Computed values

compound & space group & experiment & theory & heat of formation [eV/atom] \\
\hline
In$_2$Cs$_3$Sb$_2$ & Immm & - & r2SCAN+rVV10 & -0.5 \\
Mg$_3$Ge$_9$B$_{36}$C & R3m & - & r²SCAN & -0.1 \\
Ni$_6$TaTi & P$\bar{6}$m2 & - & r²SCAN & -0.4 \\
ZnGa10O16 & R3m & - & r²SCAN & -2.0 \\
RbF·H$_2$O & Pnma & - & HSE06 & -1.7 \\
Ca(OH)I & P63mc & - & HSE06+D3 & -2.0 \\
Pm6HgS4 & Cmcm & - & r2SCAN+rVV10 & -1.9 \\
D024 Pd$_3$Ti & P6$_3$/mmc & formation enthalpy -260 kJ/mol & r²SCAN & -0.7 \\